Calculated properties

Measurements on VO2 (P21/c) find a volume of 9.79 Å³/atom (diffraction). We ran DFT-PBEsol on VO2 (space group Pnma) and found that its volume is 16 Å³/atom.

We ran DFT (LDA) on CdZn₅S₅O (space group P3m1, No. 156) and found that its volume is 18 Å³/atom.

We ran SevenNet-0 (machine-learned potential) on ScAl3N4 (space group Pm-3m) and found that its volume is 9 Å³/atom.

We ran DFT-r2SCAN on SnSi₄ (space group C2/m, No. 12) and found that its volume is 23 Å³/atom.

When InGa₃Sb₄ (space group P4̄3m, No. 215) is calculated with DFT-r2SCAN, the volume is 30 Å³/atom.

In the lab, PtTe2 (P-3m1) shows a volume of 24.43 Å³/atom (diffraction). We ran DFT-PBE on PtTe2 (space group P-3m1) and found that its volume is 27 Å³/atom.

We ran MEAM (force field) on CoPd (space group P6₃/mmc, No. 194) and found that its volume is 13 Å³/atom.

When CdHgMgTe₃ (space group Imm2, No. 44) is calculated with DFT-r2SCAN, the volume is 35 Å³/atom.

We ran DFT-PBE on CaMgO₄ (space group P2₁/c, No. 14) and found that its volume is 12 Å³/atom.

When Na₂CaV₄O₁₂ (space group P4/nbm, No. 125) is calculated with PET-OMAD-S+D3(BJ) (machine-learned potential), the volume is 13 Å³/atom.

We ran MACE-MPA-0 (machine-learned potential) on Al₅As₃Sb₂ (space group R3m, No. 160) and found that its volume is 26 Å³/atom.

Experimentally, LiTaO3 (R3c) has a volume of 10.57 Å³/atom (293 K, diffraction). When LiNbO3-type lithium metatantalate is calculated with DFT-PBE, the volume is 11 Å³/atom.

We ran EAM (force field) on AuAg (space group R-3m) and found that its volume is 17 Å³/atom.

We ran SevenNet-0 (machine-learned potential) on InAlPAs (space group P3m1, No. 156) and found that its volume is 25 Å³/atom.

When Cd₂SO (space group P4/mmm, No. 123) is calculated with DFT (LDA), the volume is 16 Å³/atom.

When CuAlW₂O₈ (space group C2/c, No. 15) is calculated with DFT-PBE, the volume is 11 Å³/atom.

When Mg₃Cd₂Be₂ZnS₈ (space group P2, No. 3) is calculated with DFT-r2SCAN, the volume is 21 Å³/atom.

Measurements on Ir (Fm-3m) find a volume of 14.15 Å³/atom (diffraction). We ran DFT-PBE on fcc iridium and found that its volume is 14 Å³/atom.

We ran PET-OMat-S (machine-learned potential) on AuCuSn₂ (space group Imm2, No. 44) and found that its volume is 22 Å³/atom.

We ran PBE+D3(BJ) on Ga₄AsP₃ (space group P4̄3m, No. 215) and found that its volume is 21 Å³/atom.

When PtPdGeSi (space group Pmc2₁, No. 26) is calculated with DFT-PBE, the volume is 16 Å³/atom.

When MgZnCl4 (space group C2/m) is calculated with PBE+D3(BJ), the volume is 22 Å³/atom.

Experimentally, Ru (P63/mmc) has a volume of 13.57 Å³/atom (diffraction). We ran PET-MAD-S 1.6 (machine-learned potential) on hexagonal close-packed elemental ruthenium and found that its volume is 14 Å³/atom.

Experiment gives NaTi2O4 (Pnma) a volume of 10.51 Å³/atom (diffraction). When NaTi₂O₄ (space group Fd3̄m, No. 227) is calculated with DFT-PBEsol, the volume is 11 Å³/atom.